DFT results

Calculations on D022 TaAl<sub>3</sub> (I4/mmm, #139) with r2SCAN (remark: doubtful) yield a resistivity from phonons at 300 K (in the basal plane) of 22.66 μΩ cm, a resistivity from phonons at 300 K (along c) of 23.73 μΩ cm, an electron-phonon coupling constant λ of 0.107 and an electrons' mean free path at 300 K of 34.15 nm. Experimentally, it has a resistivity of 141.9 μΩ cm.

With AM05, we obtain for alpha-Ti (P63/mmc) (at 1.5 GPa) a volume of 16.7 Å³/atom. Experimentally, Ti (P63/mmc) at ambient pressure has a volume of 17.64 Å³/atom (diffraction).